Simulation summary

HSEsol+SOC run on InAuBaGe2 (I4mm, #107) finished: calculated Eg = 0.0 eV
rVV10 run on Pd2GeO6 (C2/m) finished: B0 = 79 GPa
mBJ run on AgGeP (R3m, #160), fixed AgSiP cell finished: calculated Eg = 1.2 eV
PET-OMat-S (machine-learned potential) run on CoPt3 (C2/m), +3.6% biaxial strain in the (001) plane finished: atomic volume = 15 Å³/atom [experiment: unstrained CoPt3 (Pm-3m): volume 14.06 Å³/atom (diffraction)]